First-principles data

C28H16N2 (C2/c) (at 1.5 GPa) was studied in rVV10 (remark: without LO-TO splitting), where its highest-frequency Γ mode without LO–TO splitting equals 3157 1/cm.

Measurements on LiNO3 (R-3c) find a highest zone-centre phonon of 1385 cm⁻¹ (single crystal, polarized Raman spectroscopy). LiNO3 (R-3c) was studied in GGA-PBEsol (remark: without LO-TO splitting), where its highest-frequency Γ mode without LO–TO splitting equals 1410 1/cm.

Within PET-OMat-S (machine-learned potential), FePtSi (P63/mmc) (remark: without LO-TO splitting) is found to have a highest-frequency Γ mode without LO–TO splitting of 317 1/cm.

Within DFT-LDA, NiCo6Ag (P4/mmm) (remark: without LO-TO splitting) is found to have a highest-frequency Γ mode without LO–TO splitting of 287 1/cm.

Within PET-OMat-S (machine-learned potential), KErS2 (P63/mmc) (remark: without LO-TO splitting) is found to have a highest-frequency Γ mode without LO–TO splitting of 284 1/cm.

GeC (P63/mmc) was studied in r2SCAN+rVV10 (remark: without LO-TO splitting), where its highest-frequency Γ mode without LO–TO splitting equals 867 1/cm.

Ni3Sn2In (Cmcm) was studied in PET-OMat-S (machine-learned potential) (remark: without LO-TO splitting), where its highest-frequency Γ mode without LO–TO splitting equals 251 1/cm.

Sn2Zn3Se2Te3 (Imm2) was studied in PET-OMAD-S (machine-learned potential) (remark: without LO-TO splitting), where its highest-frequency Γ mode without LO–TO splitting equals 161 1/cm.

Within GGA-PBEsol, Al2B2NAs3 (Amm2) (remark: without LO-TO splitting) is found to have a highest-frequency Γ mode without LO–TO splitting of 664 1/cm.

SrNa2SiTe4 (I222) was studied in SOGGA (remark: without LO-TO splitting), where its highest-frequency Γ mode without LO–TO splitting equals 348 1/cm.

Within PET-OMat-S (machine-learned potential), TiIr2B4 (Immm) (remark: without LO-TO splitting) is found to have a highest-frequency Γ mode without LO–TO splitting of 790 1/cm.

Nb3Al4 (Immm) was studied in SevenNet-0 (machine-learned potential) (remark: doubtful: it relaxed to a cell whose proportions differ from the given one's by over 8%; without LO-TO splitting), where its highest-frequency Γ mode without LO–TO splitting equals 379 1/cm.

Ir5Pd (P4/mmm) was studied in MACE-MPA-0 (machine-learned potential) (remark: without LO-TO splitting), where its highest-frequency Γ mode without LO–TO splitting equals 181 1/cm.

Within PET-OMat-S (machine-learned potential), Cu3Au2AgPb2 (Amm2) (remark: without LO-TO splitting) is found to have a highest-frequency Γ mode without LO–TO splitting of 185 1/cm.

Within SevenNet-l3i5 (machine-learned potential), ordered CaGe2Se1.5S1.5 (P2/m) (remark: without LO-TO splitting) is found to have a highest-frequency Γ mode without LO–TO splitting of 234 1/cm.

Within GGA-PBEsol, MgZrZn (P4/nmm) (remark: without LO-TO splitting) is found to have a highest-frequency Γ mode without LO–TO splitting of 237 1/cm.